Calculations on Ga2AlAs3(100) surface in Imm2, no. 44 (slab thickness = 6.0 Å) with PET-OMat-S (machine-learned potential) yield a surface energy per unit area of 0.64 J/m2. With r2SCAN meta-GGA, we obtain for Mn substituting for Ag in LiAgGa2Te4 in I-4 (1 in 4) a net magnetic moment of the simulation cell (spin only) of 4.08 Bohr magnetons and a largest atomic spin magnetic moment of 4.188 Bohr magnetons. With GGA-PBEsol, we obtain for the (100) surface of Ti2GaSeS2 in C2 (3.5 Å film) a density of states within about 0.2 eV of the Fermi energy of 0.769 states/eV per atom. With DFT-LDA, we obtain for SnSi4C5 in Cm, no. 8 a lattice parameter a of 5.477 angstrom, a unit cell dimension b of 3.163 angstrom, a c-axis length of 13.11 angstrom, a density ρ of 4.299 g/cm³, a mean NN distance of 1.890 angstrom and a mean Sn–neighbor distance (4 nearest neighbors) of 2.076 angstrom. Calculations on the (10-10) facet of silver(I) chloride (AgCl) in P63mc, no. 186 (slab thickness = 10.9 Å) with GGA-PBEsol yield a CBM depth below vacuum of 4.93 eV. In experiments on AgCl (Fm-3m), the electron affinity is 3 eV. Calculations on Ga2AlSbAs2 in I-4m2 with GGA-PBEsol yield a heat of formation of -0.26 eV atom⁻¹. With r2SCAN meta-GGA, we obtain for In5AlAsNSb4 in Pm, no. 6 a formation energy referenced to the Pm phases of In5AlAs2Sb4 and In5AlN2Sb4 of 19.61 meV per atom. With PBE+D3(BJ), we obtain for a sheet of TaNb2Se6 in C2/m, no. 12 (1 monolayer) a mean NN distance of 2.577 angstrom, a vertical distance between the top and bottom atoms of 3.504 angstrom, a lattice parameter a of 3.440 angstrom and a unit cell dimension b of 17.91 angstrom. With DFT-LDA, we obtain for Y2ScInN4(11-20) surface in R3m, no. 160 (slab thickness = 6.7 Å) an E_vac − E_VBM of 3.61 eV. With GGA-PBEsol, we obtain for Ga5AsSb4(010) surface in Cm, no. 8 (slab thickness = 4.3 Å) a calculated E_gap of 0.99 eV. Measurements on bulk GaAs0.2Sb0.8 (alloy, F-43m) find a band gap of 0.68 eV (polycrystal, 300 K, optical). With GGA-PBEsol, we obtain for Ag2Cr3Se6Te in P-62m, no. 189 a calculated E_gap of 0.00 eV. Calculations on the Ba_Y defect in YScIn2N4 in R3m, no. 160 (site fraction 1/4) with DFT-LDA (remark: doubtful: the moment doesn't fit the electron count, so bands are partly filled on this k-mesh) yield a net magnetic moment of the simulation cell (spin only) of 0.829 Bohr magnetons and a largest atomic spin magnetic moment of 0.099 Bohr magnetons. Calculations on InGa4PSb4(010) surface in Cm, no. 8 (slab thickness = 4.3 Å) with GGA-PBEsol yield a CBM depth below vacuum of 3.88 eV. With GGA-PBE, we obtain for a sheet of bismuth telluride iodide (BiTeI) (with +0.75% equibiaxial strain applied in the sheet plane) a lattice parameter a of 4.457 angstrom and a vertical distance between the top and bottom atoms of 3.738 angstrom. With DFT-LDA, we obtain for Sc2Ge2Se3S2 in P-3m1, no. 164 a calculated E_gap of 0.73 eV. With SevenNet-0 (machine-learned potential), we obtain for A-lanthanum(III) oxide an atomic volume of 16.6 Å³ per atom. In the lab, La2O3 (Ia-3) shows a volume of 18.62 Å³/atom (diffraction). With GGA-PBEsol, we obtain for the (11-20) facet of zinc tin antimonide (ZnSnSb2) in R3m, no. 160 (slab thickness = 8.9 Å) a surface energy per unit area of 0.52 J/m2. Calculations on the P_O defect (site 5 of 6) in Mg2CdZn3O6 in P3m1, no. 156 (site fraction 1/18) with GGA-PBEsol (remark: doubtful: the moment doesn't fit the electron count, so bands are partly filled on this k-mesh) yield a net magnetic moment of the simulation cell (spin only) of 1.105 Bohr magnetons and a largest atomic spin magnetic moment of 0.287 Bohr magnetons. With HSE03, we obtain for SnGe4SeTe4(11-20) surface in R3m, no. 160 (slab thickness = 8.4 Å) a calculated E_gap of 1.00 eV. With SevenNet-0 (machine-learned potential), we obtain for the Hg_Zn defect (site 2 of 2) in CdZn2S3 in R3, no. 146 (site fraction 1/8) a substitutional energy of 1.52 eV. With rev-vdW-DF2, we obtain for Hf3Zr2TiC3N3 in P31m, no. 157 (remark: doubtful: it includes the strain energy of another functional's geometry) a formation energy referenced to the P3m1 phases of HfZrCN and HfTiCN of 12.39 meV per atom. Calculations on a sheet of Hf3ZrN4Cl4 in Cm (1 layer) with PBE+D3(BJ) yield an effective mass of electrons of 0.62 m_0. With r2SCAN meta-GGA, we obtain for the C_B defect in YRu3B2 in P6/mmm, no. 191 (doped with 16.7% carbon) a lattice parameter a of 5.487 angstrom, a c-axis length of 2.998 angstrom, an average bond length at the dopant site (6 nearest neighbors) of 2.123 angstrom and a per-atom volume change ΔV/V0 of -0.560 %. Calculations on ZrSnN2Cl2 in C2/m, no. 12 with GGA-PBE (remark: doubtful: it includes the strain energy of another functional's geometry) yield a heat of formation of -0.96 eV atom⁻¹. Calculations on NiAs-type chromium monotelluride(10-10) surface (slab thickness = 14.0 Å) with GGA-PBEsol yield a surface energy per unit area of 0.61 J/m2. Calculations on Se substituting for Cl in Ba2F2BrCl in P4mm (1 in 4) with GGA-PBEsol yield a net magnetic moment of the simulation cell (spin only) of 1 Bohr magnetons. Calculations on lanthanum lutetium oxide (LaLuO3) in P21/m, no. 11 with GGA-PBE yield a heat of formation of -3.38 eV atom⁻¹. With DFT-LDA, we obtain for a sheet of PdTiMoS6 in Cm, no. 8 (3 ML) a density of states within about 0.2 eV of the Fermi energy of 0.232 states/eV per atom. With vdW-DF, we obtain for ZnAl3C3 in R3m, no. 160 a density of states within about 0.2 eV of the Fermi energy of 0.477 states/eV per atom. Calculations on the Si_P defect (next to 4 Al) in InGaAl2P4 in P3m1, no. 156 (doped with 25% silicon) with HSE06 hybrid DFT (remark: doubtful) yield a net magnetic moment of the simulation cell (spin only) of 0.000 Bohr magnetons and a largest atomic spin magnetic moment of 0.000 Bohr magnetons. Calculations on the H_i× defect in zinc-blende cadmium(II) sulfide (32-atom host supercell) with GGA-PBEsol yield a max. displacement of host atoms of 0.462 angstrom. With PBE+D3(BJ), we obtain for a sheet of VSSe in P63mc, no. 186 (1 monolayer) (remark: doubtful) a calculated E_gap of 0.00 eV.